DFT results

OFR2 run on pyrite-type zinc disulfide finished: cell length a = 5.911 Å [experimental value: a = 5.954 Å (pyrite, synthesized under high pressure)]
DFT (PBEsol) run on B2 PdIn finished: cell length a = 3.247 Å [experimental value: a = 3.25 Å (B2)]
DFT (PBEsol) run on rocksalt vanadium nitride finished: cell length a = 4.073 Å [experimental value: a = 4.14 Å (cF8)]
r2SCAN meta-GGA run on Ru-Ga compound RuGa2 (space group Fddd, no. 70) finished: cell length a = 4.726 Å, cell parameter along the b axis = 8.186 Å, lattice constant c = 8.682 Å [experimental value: a = 8.19, c = 8.712 Å (orthorhombic TiSi2 type, ceramic, powder XRD, on the paper's own axes)]
PBE+D3 run on Cu3SbSe3 (space group Pnma, no. 62) (remark: it relaxed far from the starting structure) finished: cell length a = 7.716 Å, cell parameter along the b axis = 10.290 Å, lattice constant c = 6.791 Å [experimental value: a = 7.987, b = 10.614, c = 6.837 Å (diffraction, on the paper's own axes)]
PBE+D3 run on Tl6SI4 (space group P4/mnc, no. 128) finished: cell length a = 9.166 Å, lattice constant c = 9.654 Å [experimental value: a = 9.176, c = 9.588 Å (293 K, diffraction)]
r2SCAN+rVV10 run on K2Ce(PO4)2 (space group I41/amd) finished: cell length a = 6.841 Å, lattice constant c = 17.618 Å [experimental value: a = 7.032, c = 16.68 Å (diffraction)]
r2SCAN meta-GGA run on cubic GaV4S8 finished: cell length a = 9.715 Å [experimental value: a = 9.661 Å (300 K, X-ray powder diffraction)]
HSE06+D3 run on rutile chromium dioxide finished: cell length a = 4.348 Å, lattice constant c = 2.909 Å [experimental value: a = 4.41 Å]
DFT (PBEsol) run on zinc-blende ZnSe (space group F-43m) finished: cell length a = 5.639 Å [experimental value: a = 5.668 Å (300 K)]
LAK run on alpha-phosphorus sesquisulfide finished: cell length a = 10.763 Å, cell parameter along the b axis = 9.819 Å, lattice constant c = 14.052 Å [experimental value: a = 10.456, b = 9.548, c = 13.625 Å (diffraction, on the paper's own axes)]
rev-vdW-DF2 run on Na2Ti3O7 (space group P21/m) finished: cell length a = 8.580 Å, cell parameter along the b axis = 3.797 Å, lattice constant c = 9.154 Å, β angle = 101.78 °
rev-vdW-DF2 run on Rh2Si (space group Pnma) finished: cell length a = 5.435 Å, cell parameter along the b axis = 3.947 Å, lattice constant c = 7.416 Å [experimental value: a = 5.41, b = 3.93, c = 7.38 Å (X-ray diffraction, on the paper's own axes)]
vdW-DF-cx run on Ag8GeS6 (space group Pna21) (remark: it relaxed far from the starting structure) finished: cell length a = 14.980 Å, cell parameter along the b axis = 7.369 Å, lattice constant c = 10.487 Å [experimental value: a = 15.149, b = 7.476, c = 10.589 Å (diffraction, on the paper's own axes)]
r2SCAN+D3 run on CrB-type ZrNi finished: cell length a = 3.245 Å, cell parameter along the b axis = 9.965 Å, lattice constant c = 4.029 Å [experimental value: a = 3.268, b = 9.937, c = 4.101 Å (diffraction, on the paper's own axes)]
optB88-vdW run on orthorhombic perovskite barium zirconium sulfide finished: cell length a = 7.127 Å, cell parameter along the b axis = 10.018 Å, lattice constant c = 7.019 Å [experimental value: a = 7.056, b = 9.962, c = 6.996 Å (distorted perovskite (GdFeO3 type), single crystal, 100 K, Pnma setting, single-crystal X-ray diffraction, on the paper's own axes)]